Within DFT-PBE, rock-salt tantalum(IV) carbide (Fm-3m) (remark: doubtful) is found to have an electronic density of states near the Fermi level (within about 0.4 eV) of 0.316 states/eV per atom. Li4SeS (R-3m) (1 + 1 superlattice) was studied in DFT-PBE, where its mean clamped-ion dielectric constant equals 4.122, its directionally averaged long-wavelength refractive index equals 2.030 and its extraordinary minus ordinary refractive index equals -0.005. zinc-blende aluminium arsenide was studied in DFT (r2SCAN), where its volume equals 22.9 Å^3/atom. As measured, it has a volume of 22.67 Å³/atom (diffraction). Within DFT (r2SCAN), RuMo3N4 (P-6m2) is found to have an electronic density of states near the Fermi level (within about 0.2 eV) of 0.518 states/eV per atom.